Calculations on Fe3Mn2Pt4Ag3 (space group P2/m) with r²SCAN (remark: doubtful: it includes the strain energy of another functional's geometry) yield a ΔHf of -0.07 eV/atom. With CHGNet 0.3.0 (machine-learned potential), we obtain for TiSi3NbC5 (space group P3m1) (+0.5% uniaxial strain along [0001]) a strain energy of 0.142 meV per atom and a uniaxial stress (tension positive) of 0.622 GPa. Calculations on SrLa3Mg4 (space group I41/amd) with r2SCAN+SOC yield a DOS within ~0.4 eV of EF of 1.006 states/eV per atom. Calculations on CdZn3SiO6 (space group R3m) with HSE06 yield a computed direct gap Eg,dir of 1.812 eV. With HSE06+D3, we obtain for C26H18Se2 (space group P-1) (at 2 GPa) a computed band-gap energy of 2.56 eV. With r²SCAN, we obtain for Pt7Pb (space group Fm-3m) (remark: doubtful: the average over energy may be far from the value at the Fermi level itself, and can even change the other way) a DOS within ~0.2 eV of EF of 1.112 states/eV per atom. With LDA, we obtain for NbSn (space group I4/mmm) a DOS within ~0.2 eV of EF of 0.760 states/eV per atom and an avg. Fermi velocity vF of 3.474 10⁵ m/s. Calculations on HfS2Br2 (space group C2/m) (+4.5% biaxial strain parallel to (001)) with HSE06+D3 yield a unit-cell edge length a of 6.995 Å, a cell parameter along the b axis of 12.49 Å, a unit-cell edge length c of 7.033 Å, a ρ_calc of 4.675 g/cm^3, a mean nearest-neighbour distance of 2.431 Å and a shortest center-to-vertex distance in the S coordination polyhedron of 2.049 Å. Calculations on orthorhombic iridium monosilicide (+1% biaxial strain parallel to (001)) with PBEsol yield a computed band-gap energy of 0.00 eV. With HSE06+D3(BJ), we obtain for ordered Hf0.5Ti0.5SeTe (space group P3m1) (remark: doubtful: it includes the strain energy of another functional's geometry) a ΔHf of -1.12 eV/atom. With PBEsol, we obtain for Hf2Zn3Al3 (space group Pmmm) a DOS within ~0.2 eV of EF of 0.271 states/eV per atom. With ωB97X, we obtain for Ba4PBiO (space group I4mm) a computed direct gap Eg,dir of 5.295 eV. With LDA, we obtain for Fe2Ni9As (space group P4/mmm) a total magnetic moment per atom of 0.83 μ_B/atom. Calculations on In2Ga2NSb3 (space group P4mm) with PBEsol yield a ρ_calc of 6.677 g/cm^3, a mean nearest-neighbour distance of 2.529 Å, a unit-cell edge length a of 3.876 Å, a unit-cell edge length c of 12.39 Å and a mean N-site bond distance (CN = 6) of 2.484 Å. With HSE06, we obtain for orthorhombic BaCu2Se2 (-1.2% biaxial strain parallel to (001)) a computed direct gap Eg,dir of 1.729 eV. In experiments on unstrained BaCu2Se2 (Pnma), the band gap is 1.63 eV (diffuse reflectance). Calculations on SrCoPdO6 (space group P-31m) with PBEsol (remark: doubtful: a missing or small moment may come from starting with too little spin, or none) yield a total magnetic moment per atom of 0.22 μ_B/atom. Calculations on TaNbW2Co8 (space group P3m1) with r²SCAN yield a unit-cell edge length a of 4.673 Å, a unit-cell edge length c of 7.633 Å, a ρ_calc of 12.80 g/cm^3, a mean nearest-neighbour distance of 2.455 Å, a shortest center-to-vertex distance in the Ta coordination polyhedron of 2.726 Å and a longest Ta bond length in the first coordination shell of 2.891 Å. With PBEsol, we obtain for ZrTi3Si2 (space group Fmm2) a ΔHf of -0.73 eV/atom. Calculations on HfCo2Sn (space group Pm-3m) with MS-B86bl (remark: doubtful) yield a total magnetic moment per atom of 0.50 μ_B/atom. As measured, HfCo2Sn (Fm-3m) has a net moment of 0.502 μB/atom (or 2.15 when corrected for impurity phases, extrapolated to 0 K, by SQUID magnetometry, on an arc-melted, annealed sample). Calculations on USbBi (space group P4/nmm) (+2.4% biaxial strain parallel to (001)) with SCAN+rVV10 yield a computed band-gap energy of 0.00 eV. With r²SCAN, we obtain for Nb2Si2CGe3 (space group Cmm2) a DOS within ~0.2 eV of EF of 0.544 states/eV per atom. With mBEEF, we obtain for AuBiTe (space group C2/c) (+0.8% biaxial strain parallel to (001)) a computed band-gap energy of 0.25 eV. Calculations on Cs2TlScCl6 (space group P4/mmm) with PET-OMAD-S (machine-learned potential) yield a ΔHf of -1.78 eV/atom. With PBEsol, we obtain for Na2ZnBr4 (space group Cmmm) (-1% biaxial strain in the (001) plane) (remark: doubtful) a reciprocal of the direction-averaged inverse hole effective mass of 1.164 m₀. Calculations on SrYAgSe3 (space group Cmcm) (+0.5% biaxial strain parallel to (100)) with LDA yield a computed direct gap Eg,dir of 1.557 eV. With PBEsol, we obtain for ordered Ba0.5Sr0.5NiZnGe2 (space group C222) (at 8 GPa) a DOS within ~0.2 eV of EF of 0.468 states/eV per atom. Calculations on ordered Cd0.5Hg0.5Se0.25Te0.75 (space group Amm2) with r2SCANh yield a computed direct gap Eg,dir of 0.486 eV. Calculations on V2Bi5O12 (space group C2/m) (in the ferromagnetic phase) with r²SCAN yield a volume of 14.1 Å³/atom. With LDA, we obtain for TaNiGa (space group P-62m) (+2% biaxial strain in the (0001) plane) a DOS within ~0.2 eV of EF of 0.546 states/eV per atom. Calculations on Mg2Pt5P2 (space group P4/mmm) with r2SCAN+rVV10 yield a DOS within ~0.2 eV of EF of 0.193 states/eV per atom. With PBEsol, we obtain for In2Al5P4As3 (space group R3m) a ΔHf of -0.39 eV/atom. Calculations on Sc2VAsO8 (space group Amm2) (+2.25% biaxial strain parallel to (001)) with rMS-RPBEl yield a median optical excitation energy of 7.468 eV.